Simulation summary

Crystal & Symmetry & Case & Method & Calculated band gap [eV] & experiment \\
\hline
HfPtS4 & P2/m & -3.6% biaxial strain in the (100) plane & DFT (PBE) & 0.5 & - \\
2H-SnS2 & - & (0001) biaxial strain, ε = -0.8% & PBE+D3 & 1.3 & unstrained SnS2 (2H polytype, hexagonal layered, P-3m1): band gap = 2.25 eV (single crystal, 300 K, FTIR optical absorption) \\
TiCaO3 & P4mm, No. 99 & - & HSEsol & 3.7 & TiCaO3 (perovskite, Pnma): band gap = 3.49 eV (commercial sample) \\
rhombohedral AlLaO3 & R-3c, No. 167 & - & PBE0 & 6.3 & band gap = 5.6 eV (perovskite) \\
FeCl3 & - & sheet & HSE06 hybrid DFT & 3.1 & - \\
TiSiC2 & P63mc, No. 186 & - & WC & 1.0 & - \\
MoWSe3Te & - & two-dimensional structure & DFT (PBEsol) & 1.4 & - \\
AlInSc2O6 & R3, No. 146 & - & GW (G₀W₀@PBEsol) & 5.5 & - \\